Computed values

Formula	Symmetry	Case	Theory	Remark	Result	observed
Ge4Si	Imma	-	Tersoff (force field)	-	atomic volume 22.1 A^3/atom	-
hexagonal Mg1 S1 Se1 Sn1	P-6m2	-	PBE0@PBE	-	computed smallest valence-to-conduction band gap at the same k-point 1.916 eV	-
monoclinic Hf1 N6 Ti5	C2/m	ε_[100] = -0.8%, uniaxial	PBEsol	-	D(E) averaged from about 0.4 eV below to about 0.4 eV above EF 0.395 states/eV per atom; E_strain 0.947 meV/atom; tension-positive uniaxial stress -3.744 GPa	-
monoclinic Ge2 Hf1 Si2 Zr1	C2	-	PBE	-	mass per unit volume 7.558 g/cm³; ⟨dNN⟩ 2.694 Å; lattice parameter a 5.179 Å; unit cell dimension b 8.818 Å; unit-cell parameter c 5.220 Å; β (conventional cell) 119.7 degrees	-
tetragonal Ag6 In1 Sn1	P4/mmm	-	MACE-MPA-0 (machine-learned potential)	-	lowest ω_opt(Γ) (< 0 if imaginary) 50.10 cm⁻¹	-
monoclinic Pb4 S1 Se2 Te1	C2/m	-	PBEsol	-	computed smallest valence-to-conduction band gap at the same k-point 0.317 eV	-
monoclinic As1 O5 P1	Cc	-	PBE	doubtful	hole effective mass (harmonic mean over directions) 7.666 m_0	-
trigonal Mg1 O2 Zn1	P3m1	-4.5% (0001) biaxial strain	HSE06@PBE	-	computed smallest valence-to-conduction band gap at the same k-point 3.593 eV	Mg1 O2 Zn1 (alloy, P63mc): band gap 4.5 eV (film)
monoclinic Sb4 Se1 Te5	Cm	4 GPa	PBEsol+D3	-	computed band gap 0.00 eV	-
SnSe	Fm-3m	on the lattice of GeSe	PET-MAD-S 1.6 (machine-learned potential)	-	bulk elastic modulus 112 GPa	unstrained SnSe (Pnma): bulk modulus 31 GPa (isothermal)
monoclinic Cu1 F2 O2 V1	P21/c	-	r²SCAN	-	net magnetization 0.12 Bohr magnetons per atom	-
hexagonal Ga3 Hf3 Ti2	P63/mcm	+1.2% (0001) biaxial strain	r²SCAN	-	computed band gap 0.00 eV	-
orthorhombic Ge1 Si1	Iba2	biaxially strained by +3.6% in the (001) plane, cell otherwise fixed	PBEsol	-	D(E) averaged from about 0.2 eV below to about 0.2 eV above EF 0.139 states/eV per atom; E_strain 26.85 meV/atom; mean in-plane stress σ∥ (positive = tensile) 5.811 GPa	-
tetragonal F2 Nb1 S1	P4/mmm	-4.5% (001) biaxial strain	PBEsol	-	ε⊥ (normal to the (001) plane) 0.547 %	-
rhombohedral S8 Sn3 Zr1	R-3m	+1.5% (0001) biaxial strain	GLLB-SC	-	computed band gap 1.76 eV	-
hexagonal Cu1 O1	P63mc	-	PBE	without LO-TO splitting	highest-frequency Γ mode without LO–TO splitting 479 cm⁻¹	Cu1 O1 (monoclinic tenorite, C2/c): highest zone-centre phonon 633.5 cm⁻¹ (powder, in situ Raman)
TaWS2Se2	P3m1	+1.5% biaxial strain in the (0001) plane	PBE+D3(BJ)	-	computed band gap 0.00 eV	-
TiNbRu4Al2	Pmm2	-	r2SCAN+rVV10	-	D(E) averaged from about 0.2 eV below to about 0.2 eV above EF 0.676 states/eV per atom	-
monoclinic Al2 Ga1 N2 P1	P21	ε_[100] = +2%, uniaxial	GLLB-SC	-	conduction-band effective mass 0.26 m_0	-
cubic Ag1 Au1	Pm-3m	-	PBEsol	-	D(E) averaged from about 0.2 eV below to about 0.2 eV above EF 0.296 states/eV per atom	-
bcc Fe	-	-	PET-OMat-S (machine-learned potential)	-	bulk elastic modulus 123 GPa	bulk modulus 169.8 GPa (bcc)
Cs2FCl	R-3m	+2.4% biaxial strain in the (0001) plane	r²SCAN	-	atomic volume 34.8 A^3/atom	-
Al4As3P	P-43m	-	LDA	-	atomic volume 21.7 A^3/atom	-
Zn2SnO4	Pbam	-	rigid-ion Morse (force field)	-	atomic volume 11.4 A^3/atom	-
rhombohedral Cd1 Ge2 O6 Zn1	R3	cell parameters taken from CdZnHf2O6	HSE06@PBE	-	computed band gap 2.34 eV	-
VMoN2	P3m1	P3m1 order with 19% unlike pairs	PBE	-	atomic volume 9.4 A^3/atom	-
rhombohedral Lu2 P3 Rb3	R-3m	-	PET-OMAD-S (machine-learned potential)	-	atomic volume 38.8 A^3/atom	-
orthorhombic Mg1 O3 Zn2	Imm2	ε_[010] = -2%, uniaxial	PBE	-	conduction-band effective mass 0.23 m_0	-
Sr4As2O	I4/mmm	-	PBE	doubtful: it includes the strain energy of another functional's geometry	E_form -1.59 eV atom⁻¹	-
monoclinic Ag1 Cu1 Li1 Te2	C2/m	-	PBE	-	D(E) averaged from about 0.2 eV below to about 0.2 eV above EF 0.374 states/eV per atom	-
tetragonal C1 Mo1 W1	I-4m2	ε_[110] = +1.6%, uniaxial	SevenNet-l3i5 (machine-learned potential)	-	E_strain 1.846 meV/atom; tension-positive uniaxial stress 2.907 GPa	-
PdCoNi2	F-43m	-	PET-OMat-S (machine-learned potential)	-	c11 122.6 GPa; c12 201.2 GPa; c44 101.6 GPa	-